First-principles data

MACE-MPA-0 (machine-learned potential) run on NiAuZn2 in P4/mmm finished: modulus of rigidity (Hill average) = 45.28 GPa, VRH-averaged elastic modulus E = 121.5 GPa, elastic tensor component C11 = 174.4 GPa, elastic tensor component C12 = 96.57 GPa, elastic tensor component C13 = 115.5 GPa, elastic tensor component C33 = 150.0 GPa
MACE-MPA-0 (machine-learned potential) run on orthorhombic NbWRe in Cmme, 2/2 superlattice finished: modulus of rigidity (Hill average) = 128.8 GPa, VRH-averaged elastic modulus E = 343.5 GPa, VRH Poisson's ratio = 0.334, longitudinal sound velocity vl (polycrystalline) = 5.733 km/s, S-wave velocity of the polycrystalline material = 2.862 km/s, Debye characteristic temperature from elastic data = 377.0 K
PET-MAD-S 1.6 (machine-learned potential) run on hexagonal ordered Mo0.5W0.5B2 in P-6m2, 2/2 superlattice finished: modulus of rigidity (Hill average) = 194.2 GPa, VRH-averaged elastic modulus E = 467.3 GPa, maximum zone-centre vibrational frequency of the computational cell = 919.6 1/cm, VRH Poisson's ratio = 0.203, longitudinal sound velocity vl (polycrystalline) = 7.301 km/s, S-wave velocity of the polycrystalline material = 4.456 km/s
PET-OMat-S (machine-learned potential) run on cubic MnCoAs in F-43m finished: modulus of rigidity (Hill average) = 52.35 GPa, VRH-averaged elastic modulus E = 139.4 GPa, elastic tensor component C11 = 196.2 GPa, elastic tensor component C12 = 108.0 GPa, elastic tensor component C44 = 58.71 GPa, maximum zone-centre vibrational frequency of the computational cell = 264.7 1/cm
DFT-LDA run on tetragonal CsRbSn2Br6 in P4/mmm, 1/1 superlattice finished: modulus of rigidity (Hill average) = 9.97 GPa, VRH-averaged elastic modulus E = 26.37 GPa, VRH Poisson's ratio = 0.323, longitudinal sound velocity vl (polycrystalline) = 2.999 km/s, S-wave velocity of the polycrystalline material = 1.534 km/s, Debye characteristic temperature from elastic data = 154.0 K
MACE-MPA-0 (machine-learned potential) run on tetragonal Li6O2BrCl in P4/mmm, 1/1 superlattice finished: modulus of rigidity (Hill average) = 39.82 GPa, VRH-averaged elastic modulus E = 97.00 GPa, VRH Poisson's ratio = 0.218, longitudinal sound velocity vl (polycrystalline) = 6.609 km/s, S-wave velocity of the polycrystalline material = 3.968 km/s, Debye characteristic temperature from elastic data = 564.5 K
MACE-MPA-0 (machine-learned potential) run on HfZrV2Si2Ge2 in Pmm2, 1 + 1 superlattice (remark: doubtful: it relaxed to a cell whose proportions differ from the given one's by over 8%) finished: modulus of rigidity (Hill average) = 44.87 GPa, VRH-averaged elastic modulus E = 118.8 GPa, VRH Poisson's ratio = 0.323, longitudinal sound velocity vl (polycrystalline) = 4.907 km/s, S-wave velocity of the polycrystalline material = 2.508 km/s, Debye characteristic temperature from elastic data = 327.4 K
GGA-PBEsol run on gallium antimonide (GaSb) finished: modulus of rigidity (Hill average) = 29.85 GPa, VRH-averaged elastic modulus E = 74.92 GPa, elastic tensor component C11 = 78.94 GPa, elastic tensor component C12 = 36.98 GPa, elastic tensor component C44 = 37.81 GPa, VRH Poisson's ratio = 0.255; vs lab value: shear modulus 34.2 GPa (isotropic average of measured elastic constants), Young's modulus 88 GPa (zincblende, isotropic polycrystal average), C11 88.5 GPa (single crystal, 298 K, adiabatic), C12 40.4 GPa (cubic, 298 K), C44 43.2 GPa (300 K), Poisson's ratio 0.3 (sphalerite)